Calculated properties

r²SCAN predicts that Fe5GaIr2 in #123 has a largest atomic moment of 3.14 μB, a magnetisation of 1.77 T, a size of the spin polarisation at Fermi level of 64 % and a lead of parallel spins over the best other order of 14 meV per magnetic atom.
r²SCAN predicts that ErFeZn2 in #35 (remark: 4f moments left out) has a largest atomic moment of 2.92 μB, a magnetisation of 0.45 T and a size of the spin polarisation at Fermi level of 17 %.
r²SCAN gives BY3 in #166 (remark: the magnetic order is undecided) a largest atomic moment of 0.45 μB, a magnetisation of 0.07 T, a size of the spin polarisation at Fermi level of 16 % and a lead of parallel spins over the best other order of -3 meV per magnetic atom.
Experiment gives LiFeO2 (I41/amd) an ordered moment of 4.5 μB (tetragonal, for Fe, 77 K). r2SCAN+U gives γ-LiFeO2 in I41/amd a largest atomic moment of 3.96 μB, a magnetisation of 0.00 T and a lead of parallel spins over the best other order of -176 meV per magnetic atom.
r2SCAN+rVV10 gives Mo2O12Y5 in #12 (remark: the magnetic order is undecided) a largest atomic moment of 0.20 μB, a magnetisation of 0.05 T and a lead of parallel spins over the best other order of 0.0 meV per magnetic atom.
Measurements on O3SrTc (Pnma) find an ordered moment of 2.13 μB (for Tc, at a low temperature). GGA-PBEsol predicts that O3SrTc in #62 has a largest atomic moment of 1.14 μB, a magnetisation of 0.00 T and a lead of parallel spins over the best other order of -160 meV per magnetic atom.
r2SCAN+U+rVV10 predicts that F7FeSe in #164 (remark: the magnetic order is undecided) has a largest atomic moment of 4.01 μB, a magnetisation of 0.15 T and a lead of parallel spins over the best other order of -61 meV per magnetic atom.
r²SCAN gives CN4V2 in #36 a largest atomic moment of 0.84 μB, a magnetisation of 0.20 T, a size of the spin polarisation at Fermi level of 99 % and a lead of parallel spins over the best other order of 50 meV per magnetic atom.
r²SCAN gives In2IrO5 in C2/c a largest atomic moment of 0.45 μB, a magnetisation of 0.00 T and a lead of parallel spins over the best other order of -18 meV per magnetic atom.
r2SCAN+rVV10 predicts that Rh3V2O10 in P42/mnm (remark: the magnetic order is undecided) has a largest atomic moment of 0.27 μB, a magnetisation of 0.08 T, a size of the spin polarisation at Fermi level of 36 % and a lead of parallel spins over the best other order of -3 meV per magnetic atom.
r²SCAN predicts that Ba2MoN2 in P21212 (remark: the magnetic order is undecided) has a largest atomic moment of 0.04 μB, a magnetisation of 0.01 T and a size of the spin polarisation at Fermi level of 1 %.
r2SCAN+rVV10 predicts that V3PdSb3 in P1 has a largest atomic moment of 2.01 μB, a magnetisation of 0.00 T and a size of the spin polarisation at Fermi level of 0.00 %.
r²SCAN gives Ru2SiTi2 in #12 (remark: the magnetic order is undecided) a largest atomic moment of 0.22 μB, a magnetisation of 0.00 T, a size of the spin polarisation at Fermi level of 0.00 % and a lead of parallel spins over the best other order of -2 meV per magnetic atom.
GGA-PBEsol gives Al5Mn8V11 in #12 a largest atomic moment of 1.08 μB, a magnetisation of 0.22 T and a size of the spin polarisation at Fermi level of 38 %.
r2SCAN+rVV10 predicts that Al8CoFe4Pd3 in #139 has a largest atomic moment of 2.39 μB, a magnetisation of 0.14 T and a size of the spin polarisation at Fermi level of 7 %.
r2SCANh predicts that BMn2O4 in #62 has a largest atomic moment of 4.22 μB, a magnetisation of 0.00 T and a lead of parallel spins over the best other order of -15 meV per magnetic atom.